crystal & space group & case & experiment & functional & result \\
\hline
Si4Ge3Sn & P3m1, #156 & - & - & GGA-PBEsol & average DOS within approximately ±0.2 eV of the Fermi level 0.094 states/eV per atom \\
Ba2OTe & P3m1, #156 & under 3 GPa & Ba2OTe (P4/nmm) at ambient pressure: band gap = 2.93 eV (single crystal, optical absorption edge) & HSE06@PBE & calculated VBM–CBM gap 1.69 eV \\
face-centered cubic Ta & - & - & - & PW91 & average DOS within approximately ±0.2 eV of the Fermi level 1.201 states/eV per atom; ⟨vF⟩ 5.749 10⁵ m/s \\
SrCdBiF & P4/nmm, #129 & same cell size and shape as SrCdSbF & - & GGA-PBEsol & hole effective mass (harmonic mean over directions) 0.347 m_0 \\